compound  symmetry  case  method  remark  result  experiment
Zr$_{2}$MoPd  No. 123  -  HSE  without LO-TO splitting  top optical phonon 233 cm⁻¹  -
Pb$_{4}$ZnSSe$_{4}$  No. 160  -  r²SCAN  without LO-TO splitting  top optical phonon 251 cm⁻¹  -
hafnon (hafnium(IV) silicate)  -  external pressure of 15 GPa  PET-OMAD-S (machine-learned potential)  -  volume 10.1 Å³ per atom  HfSiO4 (I41/amd) at ambient pressure: volume = 10.73 Å³/atom (diffraction)
Mg$_{2}$PbHg$_{3}$Se$_{3}$Te$_{3}$  No. 8  -  HSE  -  density 6.279 g/cm³; mean distance to the nearest neighbour 2.703 Å; lattice constant a 7.952 Å; lattice constant b 13.78 Å; lattice constant c 7.615 Å; β of the conventional cell 110.5 °  -
TaVIr$_{6}$Al$_{4}$  No. 139  -1.2% [001] uniaxial strain  SevenNet-0 (machine-learned potential)  without LO-TO splitting  top optical phonon 386 cm⁻¹  -
B20 cobalt monosilicide  -  +2.4% [110] uniaxial strain  PET-OMat-S (machine-learned potential)  -  energy relative to the unstrained cell 5.534 meV/atom; uniaxial stress, positive in tension 6.626 GPa  -
NiAl$_{7}$  No. 225  same cell size and shape as TiAl$_{7}$  r²SCAN  -  largest spin moment on one atom 0.000 μB  -
InGa$_{2}$SbAs$_{4}$  No. 25  -  AM05  -  density of states within about 0.2 eV of the Fermi level 0.290 states/eV per atom  -